Calculated properties

According to PBEsol, Rb2CdZrO4 (I-4, tetragonal) has a V/N of 19.7 Å³ per atom.
According to r2SCAN, InGaP2 (P-4m2, tetragonal) ((2,2) superlattice) has a V/N of 22.9 Å³ per atom.
At the PBEsol level, SrPbS2O8 (P-3m1) shows a V/N of 15.9 Å³ per atom.
At the SevenNet-0 (machine-learned potential) level, PdAgNiSn2 (P3m1, trigonal) shows a V/N of 19.0 Å³ per atom.
At the PBEsol level, MgTl2SiTe4 (I-42m, tetragonal) ([100] axis strained uniaxially by -1.5%) shows a V/N of 30.0 Å³ per atom.
According to PET-OMAD-S+D3(BJ) (machine-learned potential), CdGaAsS (R3m, rhombohedral) (-2% isotropic strain within the (0001) plane) has a V/N of 22.3 Å³ per atom.
At the SevenNet-l3i5 (machine-learned potential) level, ScZrMn4 (F-43m, cubic) shows a V/N of 14.3 Å³ per atom.
At the PBEsol level, Na4Se3S (P3m1) shows a V/N of 24.0 Å³ per atom.
According to r²SCAN+D3(BJ), TiNbSe4 (P2/m, monoclinic) (-1% isotropic strain within the (001) plane) has a V/N of 21.5 Å³ per atom.
At the r2SCAN level, VSiW (I4mm) shows a V/N of 13.8 Å³ per atom.
At the PET-OMat-S (machine-learned potential) level, LaYNi4In2 (P-6m2) shows a V/N of 18.8 Å³ per atom.
According to PBEsol, Ta8Ni3C (P422, tetragonal) has a V/N of 14.6 Å³ per atom.
At the vdW-DF3-opt2 level, Ti2PdAl8 (P4/mmm, tetragonal) shows a V/N of 16.0 Å³ per atom.
According to PET-OMAD-S+D3(BJ) (machine-learned potential), CdMgZn3S2Te3 (Cm, monoclinic) has a V/N of 25.2 Å³ per atom.
At the PBEsol level, Al2HfO5 (C2/c, monoclinic) shows a V/N of 10.2 Å³ per atom.
According to PET-OMat-S (machine-learned potential), Mg5Se4Te (R3m, rhombohedral) has a V/N of 28.4 Å³ per atom.
At the r²SCAN+rVV10 level, Ir2Ni (P-3m1) (+2% uniaxial strain along [11-20]) shows a V/N of 13.2 Å³ per atom.
According to TM, CsCP (R3m, rhombohedral) has a V/N of 39.5 Å³ per atom.
At the r2SCAN level, RbKNaTaSe4 (I-4) shows a V/N of 34.5 Å³ per atom.
At the PET-OMAD-S (machine-learned potential) level, SnSi4C5 (Imm2) shows a V/N of 11.3 Å³ per atom.
According to MACE-MPA-0 (machine-learned potential), PdCu2Ga (P4/mmm, tetragonal) has a V/N of 13.5 Å³ per atom.
Experimentally, unstrained SrSiO3 (C2/c) has a volume of 14.92 Å³/atom (293 K, diffraction). According to rigid-ion Morse (force field), pseudowollastonite-type strontium metasilicate (+3.6% isotropic strain within the (001) plane) has a V/N of 15.9 Å³ per atom.
At the SCAN level, Ti2Au (I4/mmm, tetragonal) shows a V/N of 16.7 Å³ per atom.
According to AM05, TiNbMoPt (F-43m, cubic) has a V/N of 15.7 Å³ per atom.
According to optB88-vdW, SnGeAs2 (Cm, monoclinic) has a V/N of 27.1 Å³ per atom.
When SbSeI (Pnma) is measured, the volume is 31.15 Å³/atom (diffraction). At the PET-OMAD-S+D3(BJ) (machine-learned potential) level, SbSeI (P3m1) shows a V/N of 29.6 Å³ per atom.
According to PBEsol+SOC, Zr3Ga (Pm-3m, cubic) has a V/N of 19.8 Å³ per atom.
According to r²SCAN+SOC, CuBiZrS4 (Imma, orthorhombic) has a V/N of 22.3 Å³ per atom.
According to HSE12, SrAuCuGe2 (I-4m2, tetragonal) has a V/N of 20.1 Å³ per atom.
According to HISS, Ga5N2P3 (R3m, rhombohedral) has a V/N of 16.2 Å³ per atom.
According to r2SCAN, strontium disulfide (I4/mcm, tetragonal) has a V/N of 24.0 Å³ per atom.
At the B1WC level, Ba4P2O (Cmce, orthorhombic) shows a V/N of 30.5 Å³ per atom.